How well do first-principles methods describe TiCu (P4/mmm)?

Lattice constant a
- calculated, DFT-PBE: 3.07 Å
- calculated, DFT (LDA): 2.614 Å
- lab: 3.14 Å (diffraction)

Lattice constant c
- calculated, DFT-PBE: 3.117 Å
- calculated, DFT (LDA): 3.849 Å
- lab: 2.856 Å (δ, L1_0)

Volume
- calculated, SevenNet-0 (machine-learned potential): 14.6 Å³/atom
- calculated, DFT-PBE: 14.69 Å³/atom
- calculated, DFT (LDA): 13.15 Å³/atom
- calculated, EAM (force field): 14.69 Å³/atom
- lab: 14.08 Å³/atom (diffraction)